Computed values

## Al2ScN3 [P3m1, trigonal], +1.5% uniaxial strain parallel to [1-100]
PBEsol results
remark: without LO-TO splitting
top zone-centre optical mode: 797 cm⁻¹

## MgZn5O6 [R3, rhombohedral]
SevenNet-l3i5+D3(BJ) (machine-learned potential) results
remark: without LO-TO splitting
top zone-centre optical mode: 533 cm⁻¹

## hcp La [P6_3/mmc, hexagonal], -0.8% (0001) biaxial strain
PBEsol results
remark: without LO-TO splitting
top zone-centre optical mode: 82 cm⁻¹

## NiSi2 [Fm-3m]
PBE results
remark: without LO-TO splitting
top zone-centre optical mode: 313 cm⁻¹

## ilmenite-type LiNbO3 [R-3, rhombohedral], at 12 GPa
PET-OMAD-S (machine-learned potential) results
remark: without LO-TO splitting
top zone-centre optical mode: 785 cm⁻¹
experimental value: LiNbO3 (R-3) at ambient pressure: highest zone-centre phonon = 738 cm⁻¹ (powder, Raman scattering)

## BiBr [C2/m]
r²SCAN+D3(BJ) results
remark: without LO-TO splitting
top zone-centre optical mode: 150 cm⁻¹

## B2NP [P-6m2, hexagonal]
LDA results
remark: without LO-TO splitting
top zone-centre optical mode: 1378 cm⁻¹

## PtAgCuCo [Pmmm, orthorhombic]
PET-OMat-S (machine-learned potential) results
remark: without LO-TO splitting
top zone-centre optical mode: 212 cm⁻¹